Crystal, Symmetry, Case, Functional, Remark, Result, measured
La3Cr2N6, I4/mmm, -, PBEsol, -, cell parameter a 3.805 Å; c-axis length 19.77 Å; theoretical density 7.020 g cm⁻³; average nearest-neighbor distance ⟨dNN⟩ 2.046 Å; minimum atomic pair distance r_min 1.789 Å, "a = 3.853, c = 20.508 Å"
ordered In₀.₂Al₀.₈As₀.₆Sb₀.₄, No. 8, -, PET-OMat-S+D3(BJ) (machine-learned potential), without LO-TO splitting, highest-frequency Γ mode without LO–TO splitting 356 cm-1, -
Au₄In₄SnBi₃, No. 6, -, r2SCAN, -, E_form -0.14 eV atom⁻¹, -
Mn₂Fe₄Ni, No. 166, -, PBEsol, -, compression modulus 302 GPa, -
RuRh2Al3, P4/mmm, "Zn substituting for Al (8-fold site), 1 in 12", LDA, doubtful: it includes the strain energy of another functional's geometry, substitution energy E_sub 1.36 eV, -
Ti2MoSb, P4/mmm, "(110) surface, 9.6 Å film", r²SCAN+SOC, -, "near-Fermi-level density of states (DOS, window half-width ≈ 0.2 eV) 0.830 states/eV per atom", -
CoIn₄, No. 166, "Ga_In center (12-fold site), 1/28 substitution", r²SCAN+rVV10, -, "near-Fermi-level density of states (DOS, window half-width ≈ 0.4 eV) 0.434 states/eV per atom", -
Y₁₀Ga₃As₃, No. 189, "V_Y⁰ center (3-fold site), 32 atoms per supercell", r²SCAN+D3(BJ), -, "near-Fermi-level density of states (DOS, window half-width ≈ 0.4 eV) 0.644 states/eV per atom", -
Ti₄Ni₂P₃, No. 38, "(010)-oriented surface, 16.1 Å thin film", HSE06, doubtful: it includes the strain energy of another functional's geometry, surface energy per unit area 2.31 J m⁻², -
ordered W₀.₇₅Mo₀.₂₅SeTe, No. 187, -, vdW-DF3-opt2, -, calculated width of the largest electronic gap close to EF 0.484 eV; calculated energy separation between the highest filled and lowest empty states 0.484 eV, -
stibnite Sb2S3, Pnma, "Ca substituting for Sb (3-fold site), 1 in 16", r²SCAN+rVV10+SOC, doubtful: it includes the strain energy of another functional's geometry, substitution energy E_sub -3.28 eV, -
ZrTi3N2, Amm2, "(010) surface, 10.4 Å film", PBEsol, -, "near-Fermi-level density of states (DOS, window half-width ≈ 0.2 eV) 0.783 states/eV per atom", -